Simulation summary

At the GGA-PBE level, PtCu3 [Pm-3m] (remark: without LO-TO splitting) shows an ω_max(Γ) of 223 cm-1.
According to GGA-PBEsol, MgCdZnTe3 [P3m1] has a ρ of 5.084 g/cm³, an average distance from each atom to its closest neighbor of 2.717 Å, an a-axis lattice constant of 4.470 Å, a unit cell dimension c of 11.04 Å and an average distance from the Te site to its 4 nearest neighbors of 2.747 Å.
At the PW91 level, an atomically thin sheet of CaH2O2 (+3% equibiaxial in-plane strain) shows an ionization potential of 5.00 eV.
According to CHGNet 0.3.0 (machine-learned potential), ordered Ta0.8Nb0.2N [Amm2] (-3% biaxial strain parallel to (001)) has an energy relative to the unstrained structure of 27.91 meV/atom and an average in-plane stress (tensile positive) of -13.64 GPa.
At the PBE+D3 level, ordered InSb0.25As0.75 [P-43m] shows a V/N of 30.8 Å^3/atom.
According to GGA-PBEsol, CoNiPbS4 [Cm] has an average distance from the Pb site to its 6 nearest neighbors of 2.735 Å.
At the PET-OMAD-S (machine-learned potential) level, ordered InP0.5Sb0.5 [P3m1] shows a V/N of 29.7 Å^3/atom.
At the r²SCAN level, AlB2-type ThAl2 shows a lowest q = 0 optical phonon frequency ν_opt (minus sign if imaginary) of 147.1 cm-1.
In experiments on unstrained SiC (α, P63mc), the electron mass is 0.6 m_e (averaged effective mass). According to DFT-LDA, 27R-SiC (ε_[1-100] = +1%, uniaxial) has a conduction-band effective mass of 0.38 mₑ.
According to PW91, L12 TaCo3 has a DOS near EF (about ±0.2 eV) of 1.027 states/eV per atom, a ⟨vF⟩ of 2.490 10⁵ m/s, a G_Hill of 134.6 GPa, a Hill Young's modulus EH of 343.1 GPa, an elastic stiffness constant C11 of 374.3 GPa and an elastic stiffness constant C12 of 193.8 GPa.
Experiment gives V2O5 (orthorhombic layered (Pmmn)) at ambient pressure an optical gap of 2.3 eV (single crystal, 300 K, transmission EELS). At the GGA-PBEsol level, V2O5 [I4/mmm] (under 4 GPa pressure) shows a calculated Eg of 0.00 eV.
At the SevenNet-l3i5 (machine-learned potential) level, MgZnTe2 [P3m1] shows an enthalpy of formation of -0.67 eV per atom.
At the GGA-PBEsol level, FeCuB8 [C2/m] shows an enthalpy of formation of 0.19 eV per atom.
At the PET-OMAD-S (machine-learned potential) level, KHgSb [P6_3/mmc] (ε_[1-100] = -3%, uniaxial) shows an energy relative to the unstrained structure of 6.548 meV/atom and a uniaxial stress (tension positive) of -2.027 GPa.
According to DFT-LDA, Zn4SeO7 [F-43m] has a compression modulus of 146 GPa.
At the RPBE level, ordered Li2Zr0.5Ti0.5SiO5 [P4mm] (-2.4% biaxial strain parallel to (001)) shows a hole effective mass (harmonic mean over directions) of 1.701 mₑ.
According to GGA-PBE, ordered Sc0.5Al0.5N [P3m1] (under 6 GPa pressure) has a lowest q = 0 optical phonon frequency ν_opt (minus sign if imaginary) of 204.8 cm-1 and a relative permittivity εr (electronic contribution, averaged over directions) of 5.857.
At the PET-MAD-S 1.6 (machine-learned potential) level, cubic perovskite BaMoO3 (under 10 GPa pressure) (remark: without LO-TO splitting) shows an ω_max(Γ) of 603 cm-1.
According to GGA-PBEsol, Ni3Sn2Bi2 [Cm] (ε_[100] = +3%, uniaxial) has an a-axis lattice constant of 12.81 Å, a unit-cell parameter b of 4.064 Å, a unit cell dimension c of 5.341 Å, a ρ of 10.27 g/cm³, an average distance from each atom to its closest neighbor of 2.625 Å and a shortest Ni–X distance (X in the first shell) of 2.539 Å.
At the rVV10 level, YGe2SbTe5 [P3m1] (ordered P3m1 structure with 30% unlike-atom pairs) shows a V/N of 32.2 Å^3/atom.
As measured, MgZn2 (P63/mmc) has a shear modulus of 32.6 GPa (single crystal, Hill average of measured single-crystal elastic constants) and a Poisson's ratio of 0.27 (single crystal, from measured single-crystal elastic constants). As measured, MgZn2 (hexagonal Laves, P63/mmc) has a Young's modulus of 68.65 GPa (polycrystal). According to PET-OMAD-S (machine-learned potential), C15 MgZn2 [Fd-3m] has a G_Hill of 34.85 GPa, a Hill Young's modulus EH of 89.17 GPa, an elastic stiffness constant C11 of 101.3 GPa, an elastic stiffness constant C12 of 50.27 GPa, an elastic stiffness constant C44 of 42.93 GPa and a Poisson's ratio νH in the Hill approximation of 0.279.
According to GGA-PBEsol, TaNbAsP [Imm2] has a DOS near EF (about ±0.2 eV) of 0.144 states/eV per atom.
At the GFN1-xTB (tight binding) level, WZ AlAs (in the GaAs lattice) shows a lowest q = 0 optical phonon frequency ν_opt (minus sign if imaginary) of 55.41 cm-1.
At the GGA-PBEsol level, an atomically thin sheet of HfSnS4 shows an ionization potential of 6.90 eV.
At the PET-OMat-S+D3(BJ) (machine-learned potential) level, Ba2TiSnO6 [P4/mmm] (+2% biaxial strain in the (100) plane) shows a V/N of 14.0 Å^3/atom.
At the DFT-LDA level, LiYTe2 [R-3m] shows a hole effective mass (harmonic mean over directions) of 0.410 mₑ, a G_Hill of 24.68 GPa, a Hill Young's modulus EH of 61.38 GPa, an elastic stiffness constant C11 of 81.38 GPa and an elastic stiffness constant C12 of 22.20 GPa.
At the HSE06@PBE level, ordered GaSe0.25S0.75 [P3m1] (uniaxial strain ∥ [1-100]: +2.4%, transverse dimensions constant) shows a calculated Eg^dir of 1.882 eV.
At the EAM (force field) level, TiAl3 [Pmm2] shows a V/N of 16.8 Å^3/atom.
According to r²SCAN, ordered W0.375Mo0.625 [C2] (-1.2% biaxial strain parallel to (001)) has a V/N of 15.6 Å^3/atom.
According to GFN1-xTB (tight binding), In4PAs3 [P-4m2] has a V/N of 27.7 Å^3/atom.
According to MACE-MPA-0 (machine-learned potential), breathing pyrochlore CuInCr4S8 has a compression modulus of 82 GPa.
According to GGA-PBEsol, Cr2Si [P-3m1] (remark: doubtful) has a DOS near EF (about ±0.2 eV) of 0.863 states/eV per atom, a spin polarisation of the electronic states near the Fermi level of -28.82 % and a maximum local spin moment of 1.329 μB.